Simulation summary

YNbN2 in P63/mmc, hexagonal | GGA-PBEsol | average volume per atom: 12 Å^3/atom
LiBa2AgP2 in P-6m2, hexagonal | SevenNet-0 (machine-learned potential) | average volume per atom: 26 Å^3/atom
Pd7Hg in Fm-3m, cubic | GGA-PBEsol | average volume per atom: 15 Å^3/atom
ordered TiP0.5Sb0.5 in P63/mmc, hexagonal, ε_[11-20] = -1%, uniaxial | GGA-PBEsol | average volume per atom: 17 Å^3/atom
Au2InBi2 in P21/m, -0.8% biaxial strain in the (100) plane | SevenNet-0 (machine-learned potential) (remark: doubtful: it relaxed to a cell whose proportions differ from the given one's by over 8%) | average volume per atom: 27 Å^3/atom
Ti5TaCo6 in Cmmm, orthorhombic | GGA-PBEsol | average volume per atom: 13 Å^3/atom
Cd2Pb2SnSe5 in I4/mmm, tetragonal, at 4 GPa | GGA-PBEsol | average volume per atom: 24 Å^3/atom
ordered Si0.5Sn0.5 in P3m1, trigonal | PET-OMat-S (machine-learned potential) | average volume per atom: 28 Å^3/atom
Ag8Al in C2/m, monoclinic | PET-OMat-S (machine-learned potential) | average volume per atom: 17 Å^3/atom
La3RuSi in Pm-3m | SCAN | average volume per atom: 31 Å^3/atom
PbGe4O9 in C2 | GGA-PBEsol | average volume per atom: 13 Å^3/atom [experiment: volume 12.59 Å³/atom (diffraction)]
Na2ZnBr4 in Cmmm, +2% biaxial strain in the (001) plane | r²SCAN | average volume per atom: 29 Å^3/atom [experiment: unstrained Na2ZnBr4 (Pnma): volume 29.81 Å³/atom (diffraction)]
Sc3Ag3MnSe8 in R-3m | PET-OMat-S (machine-learned potential) | average volume per atom: 23 Å^3/atom
MgHg2Hf3Ti3Ag3 in Cmm2, orthorhombic, ε_[010] = +1%, uniaxial | HSE | average volume per atom: 19 Å^3/atom
IrPtSi2 in Pmc21, orthorhombic | HSE | average volume per atom: 14 Å^3/atom
ZrTiCo2 in P4/mmm, P4/mmm order with 33% unlike pairs | r²SCAN (remark: doubtful: the cells may be in different spin or electronic states, so their differences needn't come from the stated change) | average volume per atom: 14 Å^3/atom
UCuSn in P63/mmc, hexagonal, +2% isotropic strain within the (0001) plane | GGA-PBEsol | average volume per atom: 20 Å^3/atom
Ni2CuSn in Amm2 | SevenNet-0 (machine-learned potential) | average volume per atom: 13 Å^3/atom [experiment: Ni2CuSn (Fm-3m): volume 13.05 Å³/atom (diffraction)]
Mg5Be2Se3Te4 in R3m, rhombohedral | r²SCAN | average volume per atom: 27 Å^3/atom
WFeIr2 in P4/mmm, tetragonal | LDA | average volume per atom: 13 Å^3/atom
Ti3MoSi4 in Pm, monoclinic, -4.5% isotropic strain within the (001) plane | SevenNet-l3i5 (machine-learned potential) | average volume per atom: 14 Å^3/atom
PdS in P63/mmc, hexagonal | LDA | average volume per atom: 15 Å^3/atom [experiment: PdS (P42/m): volume 17.07 Å³/atom (diffraction)]
TiTa3B4 in Pmm2, +1.2% uniaxial strain along [001] | r²SCAN | average volume per atom: 11 Å^3/atom
TiSn3S7Te in P3m1, trigonal | rev-vdW-DF2 | average volume per atom: 23 Å^3/atom
La2Au6Al in P-3m1, trigonal, ε_[0001] = +0.8%, uniaxial | HSE | average volume per atom: 22 Å^3/atom
C4H5N3O2 in P1, triclinic, at 4.5 GPa | r²SCAN+D3(BJ) | average volume per atom: 8 Å^3/atom [experiment: C4H5N3O2 (P1) at ambient pressure: volume 9.69 Å³/atom (105 K, diffraction)]
Li2TeS4 in I-42m, tetragonal | LDA | average volume per atom: 22 Å^3/atom
La8IrRuZn6 in Cmmm, at 3 GPa | GGA-PBEsol | average volume per atom: 23 Å^3/atom
Mg2ZnS2Te in Cmc21 | HSE | average volume per atom: 25 Å^3/atom
Pt5InGe in P4/mmm, -0.75% biaxial strain in the (001) plane | HSE | average volume per atom: 16 Å^3/atom
In2AlSb3 in Cmmm, orthorhombic | r²SCAN | average volume per atom: 27 Å^3/atom
MnNiAl2 in P4/mmm, tetragonal | HSE | average volume per atom: 13 Å^3/atom